At the PET-OMat-S+D3(BJ) (machine-learned potential) level, neutral V_Hf in HfZrSSe3 (P3m1) (24-atom cell, μ_i = μ_i(pure element)) shows a formation energy of 7.09 eV.
At the PBE+D3(BJ) level, neutral I_Se in SbSeI (Pnma) (supercell size: 24 atoms) shows a mean outward shift of the defect site's first shell of neighbours of 0.194 Å and a largest shift of a host atom of 0.351 Å.
According to rev-vdW-DF2, NbWMo2S8 (Pmm2) has a lattice constant a of 3.211 Å, a lattice constant b of 12.16 Å and a lattice constant c of 5.564 Å.
According to MACE-MPA-0 (machine-learned potential), Sc3AlIn2N6 (C2/m) has a shear modulus (Hill average) of 121.1 GPa and a Young's modulus (Hill average) of 300.5 GPa.
At the DFT (PBE) level, the (110) surface of Ti2GaAl (Pmmm) (4.6 Å film) shows a mean distance to the nearest neighbour of 2.750 Å, a distance between the film's outermost nuclei of 2.476 Å and a shortest distance between two atoms of 2.694 Å.
At the DFT (PBEsol) level, the (110) surface of ScInN2 (P4/mmm) (9.1 Å film) (remark: doubtful: the gap is so narrow that the bands may be crossed or inverted) shows a calculated band gap of 0.10 eV.
According to DFT-LDA, HfZrBr7Cl (P1) has a highest zone-centre vibration of the computed cell of 298.3 cm⁻¹.
At the SevenNet-0 (machine-learned potential) level, K2O6BrCl (R3m) shows an elastic Debye temperature of 163.8 K.
At the r2SCAN meta-GGA level, the (101) facet of SrFe2As2 (I4/mmm) (film 7.4 angstroms in thickness) (remark: doubtful) shows a density of states within about 0.2 eV of the Fermi level of 0.745 states/eV per atom.
According to LAK, As_Si (next to 1 Mo, 5 Pt and 2 Si) in MoPt2Si3 (Pmc2_1) (on 1 of 12 sublattice sites) has a density of states within about 0.4 eV of the Fermi level of 0.211 states/eV per atom.
At the DFT (PBE) level, cubic perovskite CsCaF3 shows a lattice constant a of 4.578 Å. When CsCaF3 (Pm-3m) is measured, a = 4.552 Å (perovskite).
At the DFT (PBEsol) level, the (11-20) facet of Al2NP (R3m) (film 8.6 angstroms in thickness) shows an ionization energy of 4.99 eV.
At the DFT (PBEsol) level, Zn18Te17Cl (R3m) (remark: doubtful) shows a largest spin moment on one atom of 0.009 μB.
At the HSE06@PBE level, the (101) facet of NaMgAs (P4/nmm) (film 11.2 angstroms in thickness) shows an ionization energy of 5.21 eV.
At the DFT (PBEsol) level, the (11-20) facet of In3P2Sb (P3m1) (film 8.6 angstroms in thickness) shows an electron affinity of 3.94 eV.
According to DFT (PBEsol), FePTe3 (C2/m) (remark: doubtful: the average over energy may be far from the value at the Fermi level itself, and can even change the other way) has a density of states within about 0.2 eV of the Fermi level of 0.524 states/eV per atom.
At the PBE+D3 level, the (0001) facet of phenacite-type Ge3N4 (film 7.8 angstroms in thickness) shows an electron affinity of 5.29 eV.
According to r2SCAN meta-GGA, the (110) facet of Ru2PtNi (P4mm) (film 3.8 angstroms in thickness) has a work function of 5.16 eV.
At the rev-vdW-DF2 level, As_S in 2H-TaS2 (P6_3/mmc) (on 1 of 16 sublattice sites) (remark: doubtful: it includes the strain energy of another functional's geometry) shows a substitution energy of 2.50 eV.
At the r2SCAN meta-GGA level, the (110) facet of sphalerite (ZnS) (film 9.6 angstroms in thickness) shows an electron affinity of 3.49 eV. When it is measured, the electron affinity is 3.8 eV ((110) face, photoemission ionisation energy minus band gap).
At the r2SCAN meta-GGA level, the (001) surface of Pd4Se (P-421c) (8.5 Å film) shows a work function of 4.75 eV.
According to HSEsol, an atomically thin sheet of AuTlI4 (P2_1/c) (number of layers: 2) has a calculated smallest direct gap of 0.948 eV.
According to DFT (PBEsol), the (010) surface of IrCS4 (P21/c) (5.7 Å film) (remark: doubtful) has a density of states within about 0.2 eV of the Fermi level of 0.213 states/eV per atom.
According to DFT (PBEsol), the (100) facet of Tl2FeGeTe4 (I-42m) (film 4.1 angstroms in thickness) has a largest spin moment on one atom of 3.172 μB.
According to PET-MAD-S 1.6+D3(BJ) (machine-learned potential), Cd2Zn2SiGeS8 (C2/m) has a transverse speed of sound in a polycrystal of 2.473 km/s and an elastic Debye temperature of 307.9 K.
At the MACE-MPA-0+D3(BJ) (machine-learned potential) level, Sn3GeSe8 (P2/m) shows a formation energy of -0.35 eV per atom.
At the SevenNet-l3i5 (machine-learned potential) level, TaTiO4 (Cmmm) shows a formation energy of -2.85 eV per atom.
According to DFT-LDA, the (11-20) facet of InGa3Sb4 (R3m) (film 11.2 angstroms in thickness) has an ionization energy of 4.63 eV.
According to PET-OMAD-S (machine-learned potential), Ge3SSeTe (Cm) has a shear modulus (Hill average) of 25.67 GPa and a Young's modulus (Hill average) of 64.02 GPa.
At the PBE+rVV10L level, zinc-blende AlP (F-43m) shows a highest zone-centre vibration of the computed cell of 429.6 cm⁻¹.
At the PBEsol+D3(BJ) level, neutral As_i in Al3Ga3As4Bi2 (Cm) (supercell size: 48 atoms) shows a calculated gap between filled and empty levels of 0.000 eV.
According to r2SCAN meta-GGA, InAlN2 (Cm) has a calculated widest gap near the Fermi level of 1.598 eV and a calculated gap between filled and empty levels of 1.598 eV. As measured, Al0.5In0.5N (alloy, wurtzite, P63mc) has an optical gap of 2.56 eV (film, sputtered on sapphire, degenerate n-type 10^20-10^21 cm-3, Burstein-Moss shifted).